Simulation summary

crystal; space group; case; measured; functional; remark; result
O4 Ti1 V1; C2/m; -; -; DFT-r2SCAN; -; formation energy per atom -3.01 eV/atom
Co1 Pd2 Pt1 Si4; Pm; -; -; MACE-MPA-0 (machine-learned potential); -; volume 14.1 Å³/atom
Co2 Ge1 Si1 Ti2; Pm; Pm ordered phase, 58% dissimilar pairs; -; DFT-r2SCAN; -; "mass per unit volume 6.599 g/cm^3; average nearest-neighbor distance 2.391 Å; lattice constant a 6.152 Å; lattice constant b 3.735 Å; cell length c 13.77 Å; β (conventional cell) 90.01 degrees"
Cd4 S2 Se1 Te1; P-4m2; -; -; DFT-HSE06; -; volume 28.7 Å³/atom
Cu4 Fr3 Rb1; Pmmm; -; -; PET-MAD-S 1.6 (machine-learned potential); -; "shear modulus (VRH average) 5.29 GPa; Hill Young's modulus EH 13.91 GPa; polycrystalline Poisson's ratio ν (Hill average) 0.314; vL (polycrystal) 1.934 km/s; polycrystalline shear wave velocity 1.008 km/s; elastic Debye temperature θD 98.03 K"
Be3 Pb3 S2 Se4; Cm; under uniaxial strain of +1.5% in the [010] direction; -; GLLB-SC; -; hole effective mass mh* harmonically averaged over directions 0.685 m0
Al1 Fe1 H6 Na1; P312; (0001)-plane biaxial strain: -0.75%; -; WC; -; CBM effective mass 1.12 m0
Ir4 Mg1 Sc1; F-43m; under uniaxial strain of -1% in the [111] direction; -; DFT-HSE06; -; "mean density of states in a window of roughly ±0.2 eV centred on EF 0.637 states/eV per atom; strain-induced change in total energy 1.640 meV/atom; axial stress under uniaxial loading (tensile positive) -3.169 GPa"
Cd1 Hg1 Mg1 S4 Zn1; Cm; -; -; DFT-HSE06; -; "calculated minimum direct band gap 2.089 eV; hole effective mass mh* harmonically averaged over directions 0.414 m0"
Br3 Y1; Pmmn; -; -; DFT-HSE06; doubtful; hole effective mass mh* harmonically averaged over directions 2.580 m0
Ag1 Cl6 Cs2 Rh1; Fm-3m; -; -; OFR2; -; hole effective mass mh* harmonically averaged over directions 2.990 m0
O1 Sr1; Pm-3m; -; O1 Sr1 (Fm-3m): volume 17.01 Å³/atom (diffraction); DFT-HSE06; -; volume 15.0 Å³/atom